Within DFT (PBEsol), disodium oxide (Na2O) in Fm-3m (P = 7.5 GPa) is found to have a bulk modulus of 80 GPa. Experiment gives Na2O (Fm-3m) at ambient pressure a bulk modulus of 55.6 GPa (synchrotron powder X-ray diffraction in a diamond anvil cell).
geikielite (magnesium metatitanate) in R-3 (P = 5 GPa) was studied in DFT (PBEsol), where its bulk modulus equals 196 GPa. In the lab, MgTiO3 (R-3) shows a bulk modulus of 161 GPa (single crystal, high-pressure single-crystal X-ray diffraction).
Within DFT (PBE), NaCl-type sodium bromide (P = 6 GPa) is found to have a bulk modulus of 45 GPa. In experiments on NaBr (NaCl structure, Fm-3m) at ambient pressure, the bulk modulus is 19.9 GPa (298 K, adiabatic).
C2NbSi in P-4m2 was studied in DFT (PBE), where its bulk modulus equals 189 GPa.